First-principles data

Task: estimate the WC result for Ag5FCl4 (space group I4/mmm, #139) (in the unit cell of Ag5FBr4).
Answer: calculated band gap 0.41 eV

Task: estimate the SevenNet-l3i5 (machine-learned potential) result for GeSnSTe (space group R3m).
Answer: B0 31 GPa

Q: What does DFT-HSE06 give for K4ThSe4 (space group C2/m) (remark: doubtful)?
A: The reciprocal of the direction-averaged inverse hole effective mass is 1.352 m0.

Task: estimate the DFT-HSE06 result for bismuth oxyselenide (space group I4/mmm, #139) (+0.75% strain applied along the [100] axis).
Answer: calculated direct band gap 2.087 eV, reciprocal of the direction-averaged inverse hole effective mass 0.456 m0, strain energy per atom 0.427 meV per atom and uniaxial stress (+ tensile, − compressive) 0.983 GPa
Measurements on unstrained Bi2O2Se (I4/mmm) find a hole mass of 0.3 m_e (single crystal, transverse, ARPES).

Q: What does HISS give for C6H4BCl3N2Se (space group C2/m, #12) (at p = 1.5 GPa)?
A: The electron band mass is 2.16 m0.

Q: What does HSE12 give for GaAl2Bi3 (space group P3m1, #156) (in the unit cell of GaAl2Sb3)?
A: The calculated band gap is 0.40 eV.

Task: estimate the rSCAN result for Y3SiC (space group Pm-3m, #221).
Answer: N(E) within ~0.2 eV of EF 0.418 states/eV per atom

Task: estimate the CHGNet 0.3.0 (machine-learned potential) result for CaSc2FeO6 (space group R-3).
Answer: GH 43.52 GPa, E_VRH 112.1 GPa, elastic stiffness coefficient c11 201.7 GPa, elastic stiffness coefficient c12 74.48 GPa, elastic stiffness coefficient c13 35.89 GPa and elastic stiffness coefficient c33 127.8 GPa

Task: estimate the DFT-PBEsol result for Hg2Y3 (space group P4/mmm, #123) (at p = 6 GPa).
Answer: atomic volume 23.9 A^3/atom

Task: estimate the SevenNet-0 (machine-learned potential) result for Sr2Sc2O5 (space group P4/mmm, #123) (-3% axial strain along [100] at fixed cross-section).
Answer: strain energy per atom 5.971 meV per atom and uniaxial stress (+ tensile, − compressive) -4.245 GPa

Q: What does r2SCAN+rVV10 give for Pb2HfNbO6 (space group Fm-3m, #225)?
A: The N(E) within ~0.2 eV of EF is 0.430 states/eV per atom.

Task: estimate the TM result for bismuth oxytelluride (space group I4/mmm, #139) (+1% axial strain along [110] at fixed cross-section).
Answer: calculated band gap 0.00 eV

Task: estimate the SCAN result for BaBi2HfO6 (space group R3).
Answer: ΔHf -2.36 eV/atom

Task: estimate the HISS result for Fe5In (space group Cmmm, #65).
Answer: calculated band gap 0.00 eV

Task: estimate the vdW-DF2 result for CaLaFe4Si4 (space group P4/mmm) (remark: doubtful: it includes the strain energy of another functional's geometry).
Answer: ΔHf -0.28 eV/atom

Task: estimate the DFT-HSE06 result for VPbO2 (space group R-3m).
Answer: ΔHf -1.85 eV/atom

Task: estimate the DFT-HSE06 result for Ga3PAs2 (space group P-3m1, #164).
Answer: atomic volume 18.1 A^3/atom

Task: estimate the DFT-PBEsol result for Co6HfZr2Si6 (space group C2/m, #12) (shear strain of +5.4% between the [010] and [001] directions).
Answer: calculated band gap 0.00 eV

Task: estimate the DFT-PBEsol result for NbCo4Ge3 (space group I4/mmm, #139).
Answer: net magnetization 0.30 μB per atom

Q: What does DFT-r2SCAN give for VFeCoNi (space group Pmmm, #47) (in the unit cell of VRuCoNi) (remark: doubtful)?
A: The net magnetization is 0.46 μB per atom.

Q: What does DFT-HSE06 give for HfZrNi2Au (space group Cmmm)?
A: The calculated band gap is 0.00 eV.

Task: estimate the DFT-PBEsol result for an atomically thin sheet of GaB3N2P2 (in-plane uniaxial ε = -1%, ⊥ shortest lattice translation).
Answer: strain energy per atom 1.297 meV per atom and 2D uniaxial stress σ (positive in tension) -1.987 N/m

Task: estimate the DFT-HSE06 result for CsK2RhO2 (space group I4/mmm) (+1% biaxial strain in the (001) plane).
Answer: atomic volume 24.3 A^3/atom

Task: estimate the r2SCAN+rVV10 result for Ge2SeTe (space group Pmn21, #31).
Answer: reciprocal of the direction-averaged inverse hole effective mass 0.203 m0

Q: What does vdW-DF2 give for hexabromodisilane (space group R-3, #148) (in the unit cell of SiI3)?
A: The calculated direct band gap is 3.405 eV.

Task: estimate the rVV10 result for HfSnS2Se2 (space group C2/m, #12).
Answer: ΔHf -0.86 eV/atom

Task: estimate the DFT-HSE06 result for Sc2S2Te (space group Immm, #71) (+3% equibiaxial strain in (001)).
Answer: longest Te bond length in the first coordination shell 2.926 Å and lattice strain perpendicular to the (001) planes -2.228 %

Q: What does DFT-HSE06 give for Ga4AlInN6 (space group Cmmm) (+0.8% uniaxial strain along [001])?
A: The longest Ga bond length in the first coordination shell is 2.161 Å and the average transverse strain is -0.249 %.

Q: What does r2SCAN+D3(BJ) give for eriochalcite (H4CuO2Cl2)?
A: The length of lattice vector a is 7.927 Å, the lattice constant b is 3.703 Å, the c is 7.226 Å, the ρ is 2.669 g/cm³, the average distance from each atom to its closest neighbor is 1.339 Å and the shortest Cl–X distance (X in the first shell) is 2.125 Å.
Experimentally, H4CuO2Cl2 (Pmna) has a = 8.056, b = 3.728, c = 7.395 Å (diffraction, on the paper's own axes) and a density of 2.55 g/cm³ (eriochalcite, calculated from X-ray cell).

Q: What does DFT-PBEsol give for LaTlS2 (space group P2/m, #10) (P2/m chemical order, 67% hetero-pairs)?
A: The calculated band gap is 0.00 eV.

Q: What does DFT-HSE06 give for Rb2NaCoH6 (space group P-3m1, #164)?
A: The calculated band gap is 4.20 eV.

Task: estimate the DFT-PBEsol result for Co5Al4Ge (space group P4/mmm, #123).
Answer: calculated band gap 0.00 eV